Nb4N4S3O (P1); r²SCAN+D3(BJ)-ATM; V/N: 13.6 Å³ per atom
Au2Ag8InSb (#12); TM (remark: doubtful); electronic DOS in a window of about ±0.4 eV centered on the Fermi energy: 0.247 states/eV per atom
MnCrB2 (#38); AM05; magnetic moment per atom: 0.50 μ_B/atom
CaHfO3 (#74); GGA-PBEsol; calculated minimum direct energy gap: 4.012 eV
Sc6AlGaSi4 (#12), +1.6% equibiaxial strain in (001); r²SCAN (remark: without LO-TO splitting); ω_max(Γ): 381 cm^-1
HgCdSe2 (R3m); SCAN; calculated band gap Eg: 0.00 eV
LaTaO4 (Cmc21); GGA-PBEsol (remark: without LO-TO splitting); ω_max(Γ): 820 cm^-1; vs observed: LaTaO4 (P21/c): highest zone-centre phonon = 832 cm⁻¹ (polycrystal, 97.5% dense, infrared reflectivity fit)
B3N2P (#119); r²SCAN; electron effective mass: 0.43 m_0